Computed values

Formula & Symmetry & Case & Functional & Remark & Result & experiment \\
\hline
Bi2As2STe5 & R3m & - & rVV10 & - & volume 31 Å³/atom & - \\
RhPt2Zn & Cmmm & -1.5% biaxial strain in the (001) plane & PET-OMat-S (machine-learned potential) & - & lowest optical phonon at the zone centre (negative if imaginary) 63.29 cm⁻¹ & - \\
Pb₃STe₂ & P3̄m1 & - & r2SCAN+rVV10 & - & formation energy -0.6 eV/atom & - \\
TaNb₂MoP₄ & P3m1 & using the TaW₂MoP₄ cell parameters & r²SCAN & - & phonon-limited resistivity at 300 K 24 μΩ cm & - \\
Ti₆InSn & P6̄m2 & - & r²SCAN & without LO-TO splitting & highest zone-center phonon frequency 273 cm-1 & - \\
Fe₂CoIr₆ & P3̄1m & - & HISS & - & net magnetic moment 1.0 μB/atom & - \\
AlB2N3 & P3m1 & - & GGA-PBEsol & without LO-TO splitting & highest zone-center phonon frequency 1158 cm-1 & - \\
Na₂Mg₂AsBi & P4mm & - & TASK & - & mean electron effective mass 0.28 m_e & - \\
HfZrV₂Sn₂ & Cmcm & - & AM05 & doubtful: it includes the strain energy of another functional's geometry & formation energy -0.3 eV/atom & - \\
L10 NiFe & P4/mmm & +1.5% strain applied along the [100] axis & optPBE-vdW & - & lowest optical phonon at the zone centre (negative if imaginary) 194.7 cm⁻¹ & - \\
cubic antiperovskite Ca3GeO & Pm-3m & at 2 GPa & LDA & - & calculated band gap 0.0 eV & Ca3GeO (Imma): optical gap 0.8 eV (from a Tauc plot for a direct gap, at room temperature, by diffuse reflectance, on a pressed powder) \\
TiMoRu₂ & Cmcm & using the TiTaRu₂ cell parameters & HISS & - & density of states within about 0.2 eV of the Fermi level 0.519 states/eV per atom & - \\